DFT results

Task: estimate the r2SCAN result for VCu3 (P63/mmc).
Answer: magnetic moment per atom 0.00 μ_B/atom

Task: estimate the r²SCAN+rVV10 result for IrCo₃ (Pm-3m) (in the IrPd₃ lattice).
Answer: magnetic moment per atom 1.81 μ_B/atom

Task: estimate the rev-vdW-DF2 result for Ti₃VSe₃Te₅ (P3m1).
Answer: magnetic moment per atom 0.07 μ_B/atom

Q: What does HSE06 give for HfMn₂Ni₉ (P4/mmm) (ε_[100] = +1.5%, uniaxial)?
A: The magnetic moment per atom is 1.04 μ_B/atom.

Task: estimate the WC result for MnPt₅Ga₄ (P4/mmm).
Answer: magnetic moment per atom 0.41 μ_B/atom

Task: estimate the r2SCAN result for Co₄PdPt₃ (Cm) (under +2.25% shear between [100] and [010]).
Answer: magnetic moment per atom 1.21 μ_B/atom

Q: What does PBEsol give for Co7Ga3 (C2/m)?
A: The magnetic moment per atom is 0.76 μ_B/atom.

Task: estimate the PBEsol result for TaMnAl₂ (P4/mmm) (in the VMnAl₂ lattice).
Answer: magnetic moment per atom 0.49 μ_B/atom

Q: What does PBEsol give for beta-bismuth ferrite (Pnma) (remark: not the ground state)?
A: The magnetic moment per atom is 0.68 μ_B/atom.
In experiments on BiFeO3 (perovskite), the saturation moment per atom is 0.01 μB (in a saturating field, 5 K, weak ferromagnetism of canted antiferromagnet, epitaxial film, SQUID magnetometry).

Task: estimate the AM05 result for Fe₄Pt₃Ni (Pmmm).
Answer: magnetic moment per atom 1.66 μ_B/atom

Task: estimate the WC result for CaScMn₂Ge₂ (P-3m1) (↑↑↓).
Answer: magnetic moment per atom 0.37 μ_B/atom

Task: estimate the HSE06 result for Na2MnTeO6 (R3) (spins ferromagnetic).
Answer: magnetic moment per atom 0.30 μ_B/atom

Task: estimate the mTASK result for HfCrIr₆ (P4/mmm).
Answer: magnetic moment per atom 0.00 μ_B/atom

Task: estimate the PBEsol result for MnRh₅Ag₂ (I4/mmm) (in the MnRh₅Cu₂ lattice).
Answer: magnetic moment per atom 0.21 μ_B/atom

Q: What does LDA give for Zr5FeZn4 (P4/mmm)?
A: The magnetic moment per atom is 0.04 μ_B/atom.

Q: What does PBEsol+SOC give for CoPd₄Zn (P4/mmm)?
A: The magnetic moment per atom is 0.45 μ_B/atom.

Task: estimate the BEEF-vdW result for HfMnCoSn (F-43m) (on the lattice of TiMnCoSn).
Answer: magnetic moment per atom 0.00 μ_B/atom

Q: What does DD-r²SCANH give for KCrS2O8 (P-3)?
A: The magnetic moment per atom is 0.25 μ_B/atom.
In the lab, it shows a saturation moment per atom of 0.25 μB (powder, 1.8 K, magnetisation against field).

Task: estimate the LDA (VWN) result for fcc iron.
Answer: magnetic moment per atom 2.49 μ_B/atom
When Fe (fcc, Fm-3m) is measured, the saturation moment per atom is 2.5 μB (film, metastable fcc, epitaxial, high-spin, lattice constant 3.65 A).

Task: estimate the r2SCAN result for Ru₆Cd₅P (Immm) (at 5 GPa).
Answer: magnetic moment per atom 0.35 μ_B/atom

Task: estimate the HISS result for Eu₂H₃Cl (P-3m1) (+0.8% (0001) biaxial strain).
Answer: magnetic moment per atom 2.33 μ_B/atom

Q: What does r2SCAN give for IrCo₆Ni₅ (Cmmm) (ε_[001] = +4.5%, uniaxial)?
A: The magnetic moment per atom is 1.31 μ_B/atom.

Q: What does HSE06 give for Co₄Pt₃Mn₂ (C2/m) ((001) plane strained biaxially by -3.6%, remaining dimensions unchanged)?
A: The magnetic moment per atom is 1.82 μ_B/atom.

Q: What does r2SCAN give for Cs₂CrClBr₅ (I4mm) (magnetic moments reversed on every other (101) plane)?
A: The magnetic moment per atom is 0.00 μ_B/atom.